1. AlB2-type NbB2 (space group P6/mmm), (10-11)-oriented surface: r2SCAN+rVV10 surface energy 2.13 J/m2
2. Pb7Sn24BTe32 (space group R3m): HSEsol net moment 0.00 μB/atom
3. Pt3Bi2S2 (space group I2_13), neutral S monovacancy: r2SCAN change of the net moment by a vacancy 0.00 μB
4. Mn2CoAl (space group F-43m), (110) surface: BEEF-vdW, on RPBE's structures adsorption energy of H by BEEF-vdW -0.57 eV, adsorption energy of CH3 by BEEF-vdW 0.31 eV, adsorption energy of H less that of CH3 by BEEF-vdW -0.88 eV
5. FeZn2 (space group Cmcm): r2SCAN surface energy of the lowest termination of the easiest face 0.79 J/m², work function of the lowest termination of the easiest face 4.18 eV
6. Pt2Ag (space group Pnma): r2SCAN density 17.44 g/cm³, energy above competing phases 27 meV/atom, cohesive energy 4.75 eV/atom, states at Fermi level 0.74 per eV per atom
7. Bi2S3 (space group Pnma), (100)-oriented surface: r2SCAN+rVV10 semilocal electron affinity 4.25 eV, semilocal ionisation energy 5.75 eV
8. Al2SiSe (space group I-42d): r2SCAN, averaged at 300 K, over all directions mean hole mass 0.59 mₑ
9. Zr36In18N18F (space group P-6m2), no spin: r2SCAN energy of formation -1.24 eV/atom
10. Pd2BiSe (space group P-6m2), (11-22) surface: r2SCAN+rVV10 work function 4.60 eV
11. ScMgNi (space group P-62m): r2SCAN density 4.04 g/cm³, energy above competing phases 89 meV/atom, cohesive energy 3.69 eV/atom, states at Fermi level 0.83 per eV per atom
12. SrMgO2 (space group Pnma), (201)-oriented surface: r2SCAN surface energy 1.18 J/m2
13. TiGe2O6 (space group C2/c): HSE06 calculated least direct gap 5.20 eV, calculated band gap with spin-orbit coupling 5.13 eV
14. AgAsS (space group Pnma), Be in an interstitial position: r2SCAN, against HSE06's band edges defect's donor level, below the conduction-band bottom 0.57 eV, defect's deepest level, from the nearer band edge 0.03 eV
15. Ag8In7ZrTe8Se8 (space group C2), (22-1)-oriented surface: r2SCAN+rVV10 surface energy 0.42 J/m2
16. Tl2GeSe3 (space group P-1): HSE06 calculated least direct gap 1.78 eV, calculated band gap with spin-orbit coupling 1.54 eV; vs experiment: band gap = 1.7 eV (triclinic)
17. Mg6TiO8 (space group Fm-3m): DD-r2SCANH calculated band gap 7.10 eV
18. Pd5Pt5Al2 (space group C2/m): r2SCAN energy of formation -0.47 eV/atom
19. τ4-FeAl3Si2 (space group Pbcn): r2SCAN shear modulus 89 GPa, Young's modulus 216 GPa
20. HgZnTe2 (space group P-4m2): r2SCAN+rVV10 volume 31.2 Å³/atom
21. Sc6Ru7Al16 (space group Fm-3m): r2SCAN+rVV10 calculated band gap 0.00 eV
22. Ca4CdO5 (space group I4/m), (001) surface: r2SCAN surface energy 0.78 J/m2
23. Mg3ZnSe4 (space group Pmn2_1): HSE06 calculated least direct gap 3.34 eV, calculated band gap with spin-orbit coupling 3.21 eV
24. Mg2Sn3O8 (space group P6_3mc): HSE06 with spin-orbit coupling where it matters, over all directions mean electron mass 0.32 m_e
25. AgHg2BS4 (space group Pmn2_1): r2SCAN bulk modulus 67 GPa
26. FeGa2(PO4)3 (space group C2), neutral O vacancy: r2SCAN+U change of the net moment by a vacancy 0.00 μB
27. YMn2B6 (space group Immm), transition: Néel: r2SCAN linear response mean-field Néel temperature by linear response 1172 K, Curie-Weiss temperature by linear response 426 K, magnon bandwidth by linear response 525 meV, magnon speed by linear response 69.6 km/s
28. Zn3BeS4 (space group I-42m): TASK calculated excess of the least direct gap over the band gap in TASK 0.00 eV
29. MnP-type PtGe, (101)-oriented surface: r2SCAN+rVV10 surface energy 1.43 J/m2
30. La2Ti2SiO9 (space group P2_1/c): r2SCAN volume 13.1 Å³/atom; vs experiment: La2Ti2SiO9 (C2/m): volume = 12.42 Å³/atom (diffraction)
31. Hf3C2O (space group C2/m): r2SCAN density 12.94 g/cm³, energy above competing phases 46 meV/atom, cohesive energy 7.86 eV/atom, states at Fermi level 0.24 per eV per atom
32. V6IrAl (space group Pm-3), (201) surface: r2SCAN work function 4.36 eV